DFT results

With r²SCAN, we obtain for cubic In3PtSn8 (Pm-3m) a volume of 28.5 Å³/atom.
With r²SCAN+rVV10, we obtain for orthorhombic Fr2KTl3Cl6 (Amm2) a volume of 36.0 Å³/atom.
With PBEsol, we obtain for Nb3WO8 (Pm-3m) (+1.6% uniaxial strain along [111]) (remark: without LO-TO splitting) a highest phonon wavenumber at q = 0 (without LO–TO splitting) of 553 cm^-1.
Calculations on MgPt2Ni (C2/m) with r²SCAN yield a theoretical band-gap energy of 0.00 eV.
With r²SCAN, we obtain for TiRhAs (F-43m) a volume of 16.8 Å³/atom. Experiment gives TiRhAs (Pnma) a volume of 14.88 Å³/atom (diffraction).
Calculations on B2 AuMg (Pm-3m) (+0.75% biaxial strain in the (001) plane) with PBEsol yield a volume of 17.4 Å³/atom. As measured, unstrained AuMg (Pm-3m) has a volume of 17.31 Å³/atom (diffraction).
With HSE06, we obtain for Rb2LuGaCl6 (R-3) (remark: doubtful: the cell is unstable against strain in DFT) an elastic stiffness c11 of 26.78 GPa, an elastic stiffness c12 of 17.73 GPa, an elastic stiffness c13 of 11.18 GPa, an elastic stiffness c33 of 19.51 GPa and an elastic stiffness c44 of -1.18 GPa.
Calculations on trigonal CaAg2Se2 (P-3m1) with r²SCAN yield a volume of 23.2 Å³/atom.